{"formula": "ZnSnS₂", "sg": "P6̄m2", "case": "at 0.5 GPa", "xc": "HSE06@PBE", "computed energy gap [eV]": 1.09}
{"formula": "ilmenite LiNbO₃", "experiment": "LiNbO3 (R3c): band gap = 4.0 eV (approximate value)", "xc": "PBE0@PBE", "computed energy gap [eV]": 6.58}
{"formula": "ScGe₂SbSe₅", "sg": "P3m1", "xc": "LDA", "computed energy gap [eV]": 0.59}
{"formula": "LuNaH₂F₂", "sg": "R3m", "xc": "PBE0@PBE", "computed energy gap [eV]": 6.39}
{"formula": "hcp Mg", "sg": "P6₃/mmc", "case": "+2.25% axial strain along [112̄0] at fixed cross-section", "experiment": "unstrained Mg (P63/mmc): band gap = 0 eV (a metal, no gap)", "xc": "PBE", "computed energy gap [eV]": 0.00}
{"formula": "Au₃Cd", "sg": "Pm3̄m", "xc": "AM05", "computed energy gap [eV]": 0.00}
{"formula": "cubic perovskite CsCaF₃", "sg": "Pm3̄m", "case": "-1% biaxial strain parallel to (001)", "xc": "PBE0@PBE", "computed energy gap [eV]": 10.31}
{"formula": "LaOI", "sg": "P4/nmm", "experiment": "optical gap = 4.82 eV (powder, diffuse reflectance edge)", "xc": "HSE06@PBE", "computed energy gap [eV]": 5.05}
{"formula": "PdPtTe₂", "sg": "C2/m", "xc": "r2SCAN+rVV10", "computed energy gap [eV]": 0.00}
{"formula": "Ca₂TiSnO₆", "sg": "P4/mmm", "xc": "SCAN", "computed energy gap [eV]": 3.41}
{"formula": "SiC", "sg": "P3m1", "experiment": "SiC (phase not stated): band gap = 2.99 eV (indirect)", "xc": "PBE+D3(BJ)", "computed energy gap [eV]": 1.74}
{"formula": "Cd6Se5Te", "sg": "R3", "case": "+1% uniaxial strain along [0001]", "xc": "PBE0@PBE", "computed energy gap [eV]": 2.07}
{"formula": "GeSi₅", "sg": "C2/m", "xc": "r²SCAN", "computed energy gap [eV]": 0.56}
{"formula": "cubic LaGaO₃", "experiment": "LaGaO3 (orthorhombic perovskite, Pnma): band gap = 4.4 eV", "xc": "r²SCAN", "computed energy gap [eV]": 3.87}
{"formula": "Pb₂Ga₂Te₅", "sg": "P3̄m1", "xc": "rev-vdW-DF2", "remark": "doubtful: it relaxed to a cell whose proportions differ from the given one's by over 8%", "computed energy gap [eV]": 0.00}
{"formula": "TiSi₂O₆", "sg": "C2", "case": "+1.6% axial strain along [010] at fixed cross-section", "xc": "PBEsol", "computed energy gap [eV]": 4.27}
{"formula": "LaAgOTe", "sg": "P3m1", "xc": "HSE06", "computed energy gap [eV]": 0.39}
{"formula": "MgFeCr4O8", "sg": "Imm2", "case": "+0.75% uniaxial strain along [100]", "xc": "PBE", "computed energy gap [eV]": 0.00}
{"formula": "Li₃Sb", "sg": "P4/mmm", "experiment": "Li3Sb (hexagonal, P63/mmc): band gap = 1.0 eV (n-type)", "xc": "r²SCAN", "computed energy gap [eV]": 0.00}
{"formula": "In₂SeS", "sg": "P3̄m1", "xc": "revPBE+D3(BJ)", "computed energy gap [eV]": 0.59}
{"formula": "PbNbO₃", "sg": "Pm3̄m", "case": "-1.2% biaxial strain parallel to (001)", "xc": "PBE", "computed energy gap [eV]": 0.00}
{"formula": "InBiOF₅", "sg": "C2/m", "xc": "PBEsol", "computed energy gap [eV]": 0.00}
{"formula": "Ge₃SnSe₂Te₂", "sg": "Pmmm", "xc": "PBEsol", "computed energy gap [eV]": 0.00}
{"formula": "InB₂N₂Sb", "sg": "P3m1", "case": "at 3 GPa", "xc": "r2SCAN+rVV10", "computed energy gap [eV]": 0.00}